{"compound": "covellite CuS", "space_group": "P63/mmc", "method": "vdW-DF-cx", "enthalpy of formation [eV/atom]": -0.22, "lab value": "formation enthalpy -53.1 kJ/mol (covellite, 298.15 K)"}
{"compound": "Pt₃Ta", "space_group": "P2₁/m", "method": "rev-vdW-DF2", "length of lattice vector a [Å]": 4.903, "b-axis lattice constant [Å]": 5.573, "cell parameter along the c axis [Å]": 9.342, "crystallographic angle β [°]": 100.62}
{"compound": "SnCdTl₂Se₄", "space_group": "I-42m", "method": "RPBE", "average volume per atom [Å³ per atom]": 32.5}
{"compound": "RbScSe₂O₆", "space_group": "P6₃mc", "method": "BEEF-vdW", "enthalpy of formation [eV/atom]": -1.76}
{"compound": "2H-SnS₂", "method": "PBEsol", "length of lattice vector a [Å]": 3.651, "cell parameter along the c axis [Å]": 6.071, "lab value": "a = 3.652, c = 5.902 Å (hexagonal, single crystal, halogen-free vapor transport, 5% excess sulfur, X-ray diffraction)"}
{"compound": "YbNaP₂S₆", "space_group": "P-1", "method": "vdW-DF-cx", "length of lattice vector a [Å]": 6.825, "b-axis lattice constant [Å]": 7.068, "cell parameter along the c axis [Å]": 9.018, "lattice angle α [°]": 87.85, "crystallographic angle β [°]": 87.54, "γ [°]": 89.24}
{"compound": "monoclinic Cu₂GeS₃", "system": "r²SCAN-relaxed geometry", "method": "HSE06", "calculated band gap Eg [eV]": 1.19, "lab value": "band gap 1.59 eV (exciton photoluminescence)"}
{"compound": "CaZnOS", "space_group": "P63mc", "method": "r²SCAN", "calculated band gap Eg [eV]": 3.39, "lab value": "band gap 3.7 eV (experimental value quoted from Sambrook et al. 2007)"}
{"compound": "langasite-type TaGa₃Ca₃Si₂O₁₄", "method": "r2SCANh", "C33 [GPa]": 235, "C44 [GPa]": 34.2, "C66 [GPa]": 42.5, "lab value": "C33 227.3 GPa (296 K, at constant electric field), C44 41.7 GPa (296 K, at constant electric field), C66 38.3 GPa (4.2 K, ultrasonic pulse-echo)"}
{"compound": "Na3WO4Cl", "space_group": "P4/nmm", "method": "PBE0", "average volume per atom [Å³ per atom]": 16.8, "lab value": "volume 16.83 Å³/atom (293 K, diffraction)"}
{"compound": "monoclinic WO3", "space_group": "P21/c", "method": "r2SCAN+rVV10", "enthalpy of formation [eV/atom]": -2.33, "lab value": "formation enthalpy -842.7 kJ/mol (monoclinic, 298 K)"}
{"compound": "Ba5Nb4O15", "space_group": "P-3m1", "method": "PBE+D3", "remark": "of the electrons alone, at long wavelengths", "refractive index": 2.24, "optical birefringence": 0.140}
{"compound": "Eu2W3O12", "space_group": "C2/c", "method": "PBE", "magnetic moment per atom [Bohr magnetons per atom]": 0.71}
{"compound": "Cu4O3", "space_group": "I41/amd", "method": "LDA", "average volume per atom [Å³ per atom]": 11.3, "lab value": "volume 12.09 Å³/atom (diffraction)"}
{"compound": "zinc-blende HgSe", "space_group": "F-43m", "method": "AM05", "vL [km/s]": 2.95, "transverse sound velocity [km/s]": 1.40, "Debye temperature θD [K]": 150, "lab value": "Debye temperature 151 K"}
{"compound": "trigonal SrGe₂", "method": "revTPSS", "enthalpy of formation [eV/atom]": -0.57}